DFT-LDA gives Pb5Se3Te2 [C2/m] a calculated smallest valence-to-conduction band gap at the same k-point of 0.344 eV.
GFN1-xTB (tight binding) predicts that ordered Sn0.3Ge0.3Si0.4 [R3m, no. 160] has a bulk modulus B_0 of 66 GPa.
PET-OMat-S+D3(BJ) (machine-learned potential) predicts that α-BrNTi has a V/N of 18.0 Å3/atom. Measurements on it find a volume of 18.26 Å³/atom (diffraction).
rev-vdW-DF2 predicts that OSn [Pmn21, no. 31] has a directional harmonic mean hole mass ⟨1/m_h*⟩⁻¹ of 0.883 m_0.